DFT results

compound; space group; case; method; remark; result; measured
Cd2In3ScO8; R-3m; -; DFT-PBEsol; -; CBM effective mass 0.21 m₀; -
KYMo2O6 (potassium yttrium molybdenum oxide); P-6m2; -; MACE-MPA-0 (machine-learned potential); -; minimum optical phonon frequency ω_min at the Γ point (imaginary modes negative) -265.2 cm⁻¹; -
Ni6GeSi2; P-6; at 9 GPa; DFT-PBEsol; -; mean atomic volume 10.5 Å^3/atom; -
K2Br3 (potassium bromide); R-3c; -; HSEsol; -; theoretical band gap E_g 0.00 eV; -
NbP (niobium phosphide); I4_1md; -; RPBE; -; mean atomic volume 16.3 Å^3/atom; -
InAl2Sb2As; P3m1; -; PBE+D4; -; hole eff. mass (directional harmonic avg.) 0.102 m₀; -
K4CrPtF12; R-3m; -; PW91; doubtful: it includes the strain energy of another functional's geometry; E_f -2.48 eV/atom; -
RhTe; P63/mmc; -; DFT (r2SCAN); -; average DOS within approximately ±0.2 eV of the Fermi level 0.595 states/eV per atom; -
Cd5S3SeTe; Imm2; -; vdW-DF; -; mean atomic volume 29.7 Å^3/atom; -
cubic SrTiO3; Pm-3m; -; AM05; -; CBM effective mass 0.54 m₀; electron mass = 1.8 mₑ (roughly, a density-of-states mass, at light doping, below 9 K, from the electronic specific heat, on Nb-doped single crystals)
TaSi3C4; P3m1; -; DFT-PBE; -; average DOS within approximately ±0.2 eV of the Fermi level 0.350 states/eV per atom; -
Sn3GeSi2N8; Pm; -1.2% (001) biaxial strain; DFT-PBEsol; doubtful; hole eff. mass (directional harmonic avg.) 1.422 m₀; -